CsZnP in P-6m2, -2.4% uniaxial strain along [1-100], other dimensions held / vdW-DF2 / calculated Eg (direct) 0.540 eV
rhombohedral Mg2Zn3S2Te3 in R3m, -1% uniaxial strain parallel to [1-100] / PET-MAD-S 1.6 (machine-learned potential) / energy difference ΔE with respect to the unstrained lattice 0.427 meV/atom / uniaxial stress (tension positive) -0.556 GPa
Fe2Se3 in R-3, no spin / PBEsol / atomic volume 15.8 Å³/atom
trigonal Au2TiF6 in P-31m / PET-MAD-S 1.6+D3(BJ) (machine-learned potential) / enthalpy of formation -2.26 eV atom⁻¹
CdGa2 in I4/mmm, on the lattice of InGa2 / HSE06 (remark: doubtful: it relaxed to a cell whose proportions differ from the given one's by over 8%) / Debye temperature ΘD from the average sound velocity 113.6 K
A15 V3Si in Pm-3n / RPA@r²SCAN (remark: doubtful: it includes the strain energy of another functional's geometry) / enthalpy of formation -0.43 eV atom⁻¹ [experiment: formation enthalpy -36.9 kcal/mol, or -0.4 eV/atom (298 K)]
trigonal Sn2Si5C in P3m1 / r2SCAN / N(E) within ~0.2 eV of EF 0.232 states/eV per atom
trigonal HfSnS4 in P-3m1 / r2SCAN / directionally averaged hole effective mass (harmonic mean) 1.090 mₑ
tetragonal Nb4W5 in I4/mmm, +2.4% uniaxial strain parallel to [110] / vdW-DF2 / N(E) within ~0.2 eV of EF 0.577 states/eV per atom
tetragonal perovskite SrSnO3, -1.2% uniaxial strain parallel to [110] / PBEsol / electron effective mass 0.29 mₑ
HfSn7B4N4 in Cm / TPSS (remark: doubtful: it includes the strain energy of another functional's geometry) / enthalpy of formation 0.16 eV atom⁻¹
VTi5C6 in C2/m, +0.75% biaxial strain in the (100) plane / r2SCAN / atomic volume 10.0 Å³/atom
CdTe in P-3m1 / r²SCAN+D3(BJ) / atomic volume 33.6 Å³/atom [experiment: CdTe (F-43m): volume 34.01 Å³/atom (diffraction)]
ilmenite-type MnGeO3, -1.5% (0001) biaxial strain / r²SCAN+rVV10 / magnetization M 0.00 μ_B/atom
triclinic As5P3 in P1, ordered, space group P1, 42% unlike pairs / RPA@r²SCAN / enthalpy of formation 0.02 eV atom⁻¹
Nb2NiAs in P21/m / LDA / N(E) within ~0.2 eV of EF 0.649 states/eV per atom
monoclinic TiTe3 in P21/m, +1.5% uniaxial strain parallel to [100] / rev-vdW-DF2 / N(E) within ~0.2 eV of EF 0.403 states/eV per atom / energy difference ΔE with respect to the unstrained lattice 1.863 meV/atom / uniaxial stress (tension positive) 1.499 GPa
tetragonal Lu2IrCo in P4/mmm / PBEsol / local orbital moment on the most magnetic species 0.032 μ_B
Ni2Ge3Si in Aem2, at 1.5 GPa / LDA / N(E) within ~0.4 eV of EF 0.348 states/eV per atom
rhombohedral CAl4Cl6O in R3m, under 1 GPa pressure / evGW0@PBEsol / calculated Eg (direct) 4.415 eV
trigonal Zr5SSe9 in P3m1, -2% (0001) biaxial strain / HSE06+D3 / lattice parameter along the a axis 3.688 Å / c 31.64 Å / ρ 5.344 g/cm^3 / average nearest-neighbor distance ⟨dNN⟩ 2.650 Å / minimum distance from Zr to its nearest neighbors 2.548 Å / longest Zr–X distance (X = first-shell neighbor) 2.679 Å
tetragonal Pt4AgPdPb2 in I4/mmm / HSE06 / N(E) within ~0.2 eV of EF 0.349 states/eV per atom
CoNiGa2 in P4/mmm, P4/mmm order with 33% unlike pairs / r2SCAN / lattice parameter along the a axis 2.742 Å / c 18.75 Å / ρ 9.088 g/cm^3 / average nearest-neighbor distance ⟨dNN⟩ 2.481 Å
cubic ScPd3B in Pm-3m / r2SCAN / calculated E_gap 0.00 eV
tetragonal Y2OsPt3Si4 in P-4m2 / v2-sregTM / N(E) within ~0.2 eV of EF 0.318 states/eV per atom
orthorhombic Co2Pd2Cu3 in Imm2, +2% axial strain along [100] at fixed cross-section / HSE06 / calculated E_gap 0.00 eV
Au4SnSb in P4mm / SevenNet-l3i5 (machine-learned potential) (remark: doubtful: it relaxed to a cell whose proportions differ from the given one's by over 8%) / Hill shear modulus 5.40 GPa / Young's modulus (Voigt–Reuss–Hill average) 15.89 GPa / elastic constant C11 102.3 GPa / elastic constant C12 87.75 GPa / elastic constant C13 89.36 GPa / elastic constant C33 103.5 GPa
Mg2HgBN3 in I4/mmm / LDA / atomic volume 11.7 Å³/atom
monoclinic Ag2ZnSiO4 in Pc / HSE06 / calculated Eg (direct) 2.336 eV
monoclinic BaZrTi2O7 in C2 / B1WC / calculated Eg (direct) 5.368 eV
Ta2AlC MAX phase in P63/mmc / HSE06 / calculated E_gap 0.00 eV [experiment: band gap 0 eV (211 MAX phase, a metal, no gap)]
rhombohedral Zr2Al3Ni in R-3m / HSE06 / enthalpy of formation -0.62 eV atom⁻¹